Computed values

intermetallic La6RhCo2 [No. 162] was studied in HSEsol, where its calculated energy band gap equals 0.0 eV.
Within PBEsol, Cu substituting for Mn (15-fold site) in Mn5Si3 [P63/mcm] (1 in 20) (remark: doubtful) is found to have a density of states N(E) averaged over approximately EF ± 0.4 eV of 1.063 states/eV per atom, a spin polarization near EF of -7.16 % and a maximum local spin moment of 1.745 μB.
Within vdW-DF-cx, a (110) thin film of intermetallic Zr4FeAg (t ≈ 9 Å, outermost Zr atoms replaced with Ta) is found to have a WF of 3.3 eV.
A neutral Sn vacancy defect (next to 3 Ge and 1 Si) in ordered Sn0.125Ge0.25Si0.625 [No. 156] (supercell size: 48 atoms) was studied in r2SCAN, where its average nearest-neighbor outward relaxation at the defect site equals -0.520 Å and its greatest distance moved by any host atom equals 0.634 Å.
Within r2SCAN+SOC, Mg replacing Ti (next to 1 Ti, 12 V and 3 Zr) in ordered Zr0.25Ti0.75V2 [No. 156] (on 1 of 9 sublattice sites) is found to have a density of states N(E) averaged over approximately EF ± 0.4 eV of 1.496 states/eV per atom.
The (100) face of intermetallic Nb6WPd [No. 139] (film thickness 4.6 Å) was studied in HSE12, where its density of states N(E) averaged over approximately EF ± 0.2 eV equals 0.898 states/eV per atom.
Within r2SCAN, Cl substituting for Se in Sc4As3Se [Pm-3m] (1 in 4) is found to have an a-axis length of 5.468 Å, an avg. dopant–NN distance (6 neighbors) of 2.800 Å and a change in average atomic volume of -0.337 %.
P replacing Te (next to 2 Cu and 2 Zr) in copper zirconium telluride Cu2ZrTe3 [No. 12] (on 1 of 12 sublattice sites) was studied in LDA (remark: doubtful: it includes the strain energy of another functional's geometry), where its energy of substitution equals 0.5 eV.
Within r2SCAN, Al2B2P3Sb [No. 160] is found to have a volume of 18 Å³/atom.
The (010) face of cesium strontium tin selenide Cs2SrSn2Se4 [No. 12] (film thickness 4.2 Å) was studied in HSE06 (remark: doubtful: the cells may differ in a second way, such as a distortion that only some of them made, so their differences needn't come from the stated change), where its calculated Eg^dir equals 1.811 eV.
Within HSE06, Ni replacing Sb (5-fold site) in stibnite S3Sb2 [No. 62] (on 1 of 16 sublattice sites) is found to have a calculated E_LUMO − E_HOMO of 0.605 eV, a total spin moment per cell of 1 μB and a maximum local spin moment of 0.899 μB.
A neutral Mg vacancy defect in magnesium cadmium zinc oxide MgCdZn2O4 [No. 25] (supercell size: 32 atoms) was studied in r2SCAN, where its total spin moment per cell equals 2 μB and its maximum local spin moment equals 0.386 μB.
An atomically thin sheet of AsSe2 [No. 12] (3 ML) was studied in HSE12s, where its calculated energy band gap equals 1.2 eV.
Within PBEsol, the (010) surface of MnP-type IrSi [Pnma] (9.7 Å film) is found to have a WF of 4.9 eV. In the lab, IrSi (Pnma) shows a work function of 5.08 eV (photoemission in UHV).
Within r2SCAN, intermetallic TaV2W3 [No. 123] is found to have an a-axis length of 3.123 Å, a unit cell dimension c of 9.376 Å, a density of 15.15 g/cm³, a mean nearest-neighbour (NN) spacing of 2.686 Å and a minimum interatomic distance of 2.665 Å.
K2Al2As2O [P-1] was studied in HSE06, where its a-axis length equals 11.57 Å, its b lattice parameter equals 3.990 Å, its unit cell dimension c equals 7.920 Å, its density equals 3.117 g/cm³, its mean nearest-neighbour (NN) spacing equals 2.352 Å and its average distance between K and its 12 nearest neighbours equals 3.426 Å.